DFT results

crystal, space group, case, theory, volume [Å³ per atom], experiment
lutetium oxide bromide (LuOBr), "P4/nmm, No. 129", -, rev-vdW-DF2, 19.7, "volume 19.73 Å³/atom (293 K, diffraction)"
K4Cu2Sb3Te8, "R-3m, No. 166", -, DFT-r2SCAN, 33.1, -
BiAl2SbO6, Pcc2, -, r2SCAN+rVV10, 12.8, -
CrTiV3N5, "Amm2, No. 38", -, DFT-PBE, 8.7, -
Tl2CdSiSe4, "I-42m, No. 121", -, HSEsol, 26.2, -
K2UTcO6, "P4/mmm, No. 123", -, DFT-r2SCAN, 13.9, -
Zn3PtS4, "Pm-3m, No. 221", -, DFT-r2SCAN, 16.0, -
MoGeSi, "P4/mmm, No. 123", spin polarization neglected, DFT-r2SCAN, 14.2, -
MnAlF5, "Cmcm, No. 63", -, r2SCAN+rVV10, 11.9, volume 12.03 Å³/atom (diffraction)
Ba2Sc2O5, "P4/nmm, No. 129", -, DFT-r2SCAN, 16.1, -
SiO2N, R3, -, DFT-r2SCAN, 14.7, -
CaNi4B, P6/mmm, -, DFT-r2SCAN, 12.2, volume 12.68 Å³/atom (diffraction)
Li5Ta3S10, "Cm, No. 8", spin polarization neglected, DFT-r2SCAN, 18.7, -
ordered K0.5Na0.5Te, "P6_3/mmc, No. 194", -, r2SCAN+rVV10, 37.0, -
tulameenite (FePt2Cu), -, -, r2SCAN+rVV10, 13.5, -
Li4SnS4, I41, -, DFT-r2SCAN, 22.2, -
YSc5Ni2, "Amm2, No. 38", -, DFT-PBE, 21.7, -
Cs3Ag2Te6, I4/mmm, no spin, r2SCAN+rVV10, 37.0, -
vanadium diantimonide (VSb2), "I4/mcm, No. 140", -, DFT-PBEsol, 19.5, "volume 20.18 Å³/atom (293 K, diffraction)"
MnBrCl2, "Immm, No. 71", -, r2SCAN+U, 26.0, -
HfMn6GaGe5, "P6mm, No. 183", -, DFT-r2SCAN, 14.1, -
Cs2CeCuF6, "Fm-3m, No. 225", -, r2SCAN+U, 18.9, -
caesium tin bromide (CsSnBr3), "P4/mbm, No. 127", -, r2SCAN+rVV10, 38.0, -
SrPtSn, "P-62m, No. 189", spin polarization neglected, DFT-r2SCAN, 24.1, SrPtSn (Pnma): volume 23.97 Å³/atom (diffraction)